Calculated properties

## MnPdO4 (space group P21/c)
SOGGA11 results
maximum local spin moment: 2.425 μ_B

## TlGdS2 (space group R-3m)
PBEsol+SOC results
maximum local spin moment: 6.729 μ_B
maximum absolute local orbital moment: 0.036 μ_B

## Pu2O2S (plutonium(III) oxysulfide) (space group P-3m1)
optPBE-vdW results
maximum local spin moment: 4.966 μ_B

## NbMnSe3 (space group P21/m), constrained to the MnVSe3 lattice
HSE results
maximum local spin moment: 3.996 μ_B

## RuLaBa2O6 (space group R-3), uniaxial strain ∥ [0001]: +1%
DFT-LDA results
maximum local spin moment: 1.874 μ_B
measured: unstrained RuLaBa2O6 (P-1): ordered moment = 1.96 μB (powder, for Ru, neutron diffraction)

## Mn2CrBr6 (space group C2/m)
rev-vdW-DF2 results
maximum local spin moment: 4.400 μ_B

## Rh2O3(II)-type Fe2O3 (space group Pbcn), +1% uniaxial strain along [100]
HSE results
maximum local spin moment: 4.258 μ_B
measured: unstrained Fe2O3 (α, corundum, R-3c): ordered moment = 5 μB (for Fe, approximate, neutron diffraction)

## Ir5Cr (space group Cmmm), spiral magnetic structure, 120° turn angle
WC results
maximum local spin moment: 0.511 μ_B

## MnNaCs2H6 (space group P-3m1), +3% isotropic strain within the (0001) plane
AM05 results
maximum local spin moment: 1.598 μ_B
strain energy: 3.100 meV per atom
mean in-plane normal stress in the tension-positive convention: 0.805 GPa

## Sr3MgV2O9 (space group P-3m1)
PBE+U results
maximum local spin moment: 0.000 μ_B

## FePb2AsO6 (space group Fm-3m)
HSE results
remark: not the ground state
maximum local spin moment: 4.206 μ_B

## Mn2GeBr6 (space group P-31c)
HLE16 results
maximum local spin moment: 4.637 μ_B